Compound, Space group, System, Theory, Calculated band gap [eV], experiment
ScCu2AlO4, P-3m1, -, AM05, 2.05, -
rock-salt potassium fluoride, -, "(1 1 0) face, 9.4 Å thick", r2SCAN meta-GGA, 5.52, bulk KF (Fm-3m): band gap 10.8 eV
Pb4S2SeTe, R3m, "(11-20) face, 11.0 Å thick", DFT (PBE), 0.81, -
In5Ga3P3Sb5, Pm, -, r2SCAN meta-GGA, 0.00, -
wurtzite aluminum arsenide, -, -, PBE0@PBE, 3.08, "AlAs (F-43m): band gap 2.17 eV (indirect, approximate)"
LiCuInGaO4, P3m1, -, HSEsol, 1.42, -
ScInN2, C2/m, -, B3LYP, 3.00, -
ZnCdHg2I8, I-42m, -, B3LYP, 2.77, -
cesium chloride, -, "film, in (110) orientation,, thickness: approx. 8 Å", PBE0@PBE, 6.32, -
K2AlBZrO6, R3m, -, HSE06@PBE, 5.12, -
Al2PAs, Pmn21, "(1 1 0) face, 6.8 Å thick", PW91, 1.76, -
SnHfO3, R-3, "2D sheet, 2-layer", HSE06@PBE, 3.45, -
Fe3Ni, Cmmm, -, optB86b-vdW, 0.00, -
BiSbSeTe2, R3m, "2D sheet, 2-layer", HSE06@PBE, 0.67, -
zinc-blende ZnSe, F-43m, "(1 1 0) face, 10.0 Å thick", HSE06@PBE, 2.81, bulk ZnSe (F-43m): band gap 2.8 eV (bulk)
SrCaH4, Pmc21, "(0 1 0) face, 20.8 Å thick", HSE06+D3(BJ), 3.50, -